Computed values

At the r2SCAN+U level, Na2Ni3O6 (C2/m) shows a calculated lowest direct bandgap of 0.82 eV.

At the DFT-HSE06 level, thallous iodate (R3m) shows a calculated lowest direct bandgap of 3.80 eV.

At the DFT-HSE06 level, zinc perrhenate (P-3m1) shows a calculated lowest direct bandgap of 5.65 eV.

According to DFT-r2SCAN, MgNa2H4 (Cmce) has a calculated lowest direct bandgap of 4.30 eV.

Measurements on LiAlSe2 (Pna21) find a band gap of 3.6 eV (powder, optical band gap). According to DFT-HSE06, lithium aluminum selenide (I-42d) has a calculated lowest direct bandgap of 4.00 eV, a mass per unit volume of 3.41 g cm⁻³ and a formation energy ΔE_cp relative to the most competing phases of -95 meV per atom.

According to DFT-r2SCAN, TlAuN2O4 (P-1) has a calculated lowest direct bandgap of 1.36 eV.

According to DFT-HSE06, CdNaKO2 (C2/c) has a calculated lowest direct bandgap of 2.52 eV.

According to DFT-HSE06, germanium monotelluride (P-43m) has a calculated lowest direct bandgap of 0.42 eV.